DFT results

GaAl3O6 in Cm
functional: HSE
computed band gap: 4.76 eV
measured: GaAl3O6 (alloy, R-3c): band gap = 7.88 eV (film, XPS energy-loss onset)

Li2BeO2 in P21/c
functional: an optimally tuned hybrid
computed band gap: 9.38 eV

BaZrN2 in P4/nmm
functional: HSE
computed band gap: 2.05 eV
measured: band gap = 1.97 eV (polycrystal, optical absorption edge)

CaSnTe2 in P4/nmm
functional: HSE06+D3
computed band gap: 0.77 eV

Tm2Ru3Ge5 in Ibam
functional: r²SCAN
remark: 4f levels left out
computed band gap: 0.00 eV

Ag2HgGeSe3S in Cm
functional: HSE
computed band gap: 0.83 eV

ZrRuBeSi in F-43m
functional: GGA-PBEsol
computed band gap: 0.40 eV

PdAg7 in Fm-3m
functional: r²SCAN
computed band gap: 0.00 eV

AlV(P2O7)2 in P21
functional: PBE0
computed band gap: 3.06 eV

TlCu16B15S32 in P-4
functional: r²SCANh
computed band gap: 2.44 eV

Zn16ReP7N24 in Pm, start: r²SCAN
functional: GW (G0W0 from r²SCAN)
computed band gap: 1.93 eV

PbZn8Be8Ge15N32 in P-4
functional: B3LYP
computed band gap: 3.52 eV

BiTe2O5I in Amm2
functional: r²SCANh
computed band gap: 3.19 eV

AgCdAsS3 in P4322
functional: HSE
computed band gap: 2.10 eV
measured: AgCdAsS3 (C2/c): band gap = 2.2 eV (powder)

Co15AuGa16 in Fm-3m
functional: r²SCAN
computed band gap: 0.00 eV

Ba4Ag2As2SeS in P-3m1
functional: G0W0 with spin-orbit coupling
computed band gap: 1.16 eV

BaLa2Mn2O7 in I4/mmm
functional: r²SCAN
computed band gap: 0.00 eV

Mg7Zn10As2Te14 in Fmm2
functional: r²SCAN
computed band gap: 1.72 eV

CmAs23Te12Se24 in Cm
functional: r²SCAN+rVV10
computed band gap: 0.86 eV

CaSO4 in Cmcm
functional: HSE
computed band gap: 7.56 eV

CsMg6(BF4)F12 in C2/m
functional: HSE
computed band gap: 8.51 eV

KAlTe2 in I-42d
functional: G0W0 with spin-orbit coupling
computed band gap: 3.44 eV

Ni4RhGaAl4 in R3m
functional: HSE06+D3
computed band gap: 0.00 eV

La4C9 in I-43d
functional: r²SCAN+rVV10
computed band gap: 0.83 eV

ZnRh4O8 in Imm2
functional: HSE
computed band gap: 0.53 eV

K2Ba5F12 in R-3m
functional: HSE
computed band gap: 7.37 eV

ordered Sn0.5Ge0.5Se in R3m
functional: HSE
computed band gap: 0.35 eV

HfTi2O6 in P-31m
functional: HSE
computed band gap: 4.26 eV

Cs3C8 in P-6m2
functional: r²SCAN+rVV10
computed band gap: 0.00 eV

Y3W2SbO12 in P2
functional: HSE
computed band gap: 2.85 eV

Tl3PO4 in P63
functional: DD-RSH-CAM with spin-orbit coupling
computed band gap: 3.66 eV

monoclinic InGaO3 in C2/m
functional: an optimally tuned hybrid with spin-orbit coupling
computed band gap: 4.23 eV
measured: band gap = 3.3 eV (β-Ga2O3 type, approximate)